Computed values

Formula & Symmetry & Case & Theory & Remark & Result & observed \\
\hline
tetragonal Ac2Pd5Au & P4/mmm, tetragonal & - & r2SCAN & - & magnetic moment 0.00 μB per atom & - \\
triclinic Lu15TaW7TcO48 & P1, triclinic & - & HSE06 & - & computed energy band gap 3.28 eV & - \\
monoclinic CoGa3O6 & P2_1/m, monoclinic & - & r2SCAN & - & density ρ 5.99 g/cm^3; E_hull (compound itself excluded from the hull) 31 meV per atom; E_coh per atom 4.89 eV/atom & - \\
(001) monoclinic GaZr4P2Te4 surface & P2/m, monoclinic & - & r2SCAN & - & specific surface energy 0.05 J/m² & - \\
tetragonal LiGdHg2Cd12S16 & I-42m, tetragonal & - & r2SCAN+rVV10 & the magnetic order is undecided & maximum atomic magnetic moment μ_max 6.97 Bohr magnetons; magnetization 0.10 T; energy of the lowest non-ferromagnetic order relative to the ferromagnetic state -1 meV per magnetic atom & - \\
trigonal MgGeSeCl2 & P3m1, trigonal & - & r2SCAN & - & heat of formation -1.36 eV/atom & - \\
orthorhombic SrCa(SO4)2 & Pmmn, orthorhombic & gap: HSE06, wavelength: 589, thickness: 500 & r2SCAN & - & computed Kane energy at the minimum direct band gap 0.00 eV & - \\
triclinic Lu4Al2C5 & P-1, triclinic & - & r2SCAN & - & magnetic moment 0.00 μB per atom & - \\
hexagonal Ca3MnN3 & P6_3/m, hexagonal & - & r2SCAN & - & heat of formation -1.02 eV/atom & - \\
triclinic Mg7HfSn7GeF48 & P1, triclinic & - & r2SCAN & - & heat of formation -3.18 eV/atom & - \\
(21-31) hexagonal LiPb3SiSe4I3 surface & P6_3, hexagonal & - & r2SCAN & perhaps lowered by a distortion & specific surface energy 0.22 J/m² & - \\
Nb4O5 & Cmmm & - & r2SCAN & - & cell volume per atom 12.3 Å³ per atom & Nb4O5 (P42/nmc): volume 11.83 Å³/atom (diffraction) \\
trigonal Mg9(CN2)7(OH)2F2 & P-3m1, trigonal & - & r2SCAN+rVV10 & - & magnetic moment 0.00 μB per atom & - \\
ScRh2In & Fm-3m & - & HSE06 & - & computed energy band gap 0.00 eV & - \\
AgNO3 & P4332 & - & r2SCAN+rVV10 & - & heat of formation -0.23 eV/atom & AgNO3 (Pbca): formation enthalpy -124.39 kJ/mol (298.15 K) \\
rhombohedral Au7Hg & R-3m, rhombohedral & - & r2SCAN & - & cell volume per atom 18.1 Å³ per atom & - \\
L12 VCo3 & - & - & r2SCAN & - & maximum atomic magnetic moment μ_max 1.13 Bohr magnetons; magnetization 0.50 T; spin polarization ratio at the Fermi energy (absolute value) 93 % & - \\
tetragonal Fe2Au & I4_1/amd, tetragonal & - & r2SCAN & - & maximum atomic magnetic moment μ_max 3.13 Bohr magnetons; magnetization 1.67 T; spin polarization ratio at the Fermi energy (absolute value) 53 %; energy of the lowest non-ferromagnetic order relative to the ferromagnetic state 57 meV per magnetic atom & - \\
monoclinic Na2ZnCoO4 & P2/c, monoclinic & - & r2SCAN & - & modulus of elasticity in shear 73 GPa; Young's modulus 184 GPa & - \\
La6Zn2O6Te2Se3 & I-4m2 & - & r2SCAN & - & cell volume per atom 21.9 Å³ per atom & - \\
tetragonal NiPt6Zn2 & I4/mmm, tetragonal & - & r2SCAN & - & cell volume per atom 14.3 Å³ per atom & - \\
GaAl3Te6 & P1 & (011) surface & r2SCAN+rVV10 & may be polar & specific surface energy 0.51 J/m² & - \\
tetragonal Ba4Sr3O2(O2)5 & I4/mmm, tetragonal & - & HSE06 & - & computed energy band gap 3.70 eV & - \\
triclinic Li7Sr8Mg3Ga8Al14N31 & P1, triclinic & - & r2SCAN & - & Young's modulus 203 GPa & - \\
tetragonal Ti6ReOs4Bi & P4/mmm, tetragonal & - & r2SCAN & - & computed energy band gap 0.00 eV & - \\
trigonal Mg2SI2 & P-3m1, trigonal & - & r2SCAN+rVV10 & - & bulk modulus 28 GPa & - \\
tetragonal CuBS2 & P4_12_12, tetragonal & - & r2SCAN+rVV10 & - & cell volume per atom 14.6 Å³ per atom & - \\
monoclinic Rh5IrSe8 & P2/m, monoclinic & - & r2SCAN & - & cell volume per atom 18.6 Å³ per atom & - \\
trigonal AlSi3C3N & P3m1, trigonal & antisite Al on the Si sublattice (Al_Si) & the study of a defect (r2SCAN, against HSE06's band edges) & - & defect formation energy at mid-gap under the most favorable growth conditions 0.10 eV & - \\
monoclinic HgF2·H2O & P2_1/c, monoclinic & - & an optimally tuned hybrid (PBE-based) & - & optimally tuned short-range exact-exchange fraction 35.6 %; WF spread Ω for the orbital used to tune the hybrid 0.60 Å² & - \\
Sc5ZrN4 & F222 & (100) surface & r2SCAN+rVV10 & - & specific surface energy 1.63 J/m² & - \\
orthorhombic SrRh3O6 & Cmcm, orthorhombic & - & r2SCAN & - & cell volume per atom 13.8 Å³ per atom & - \\